Benchmark for C6H12MnO14P2 (P-1)

Volume
- lab: 9.82 Å³/atom (diffraction)
- calculated, r²SCAN+U+rVV10: 9.25 Å³/atom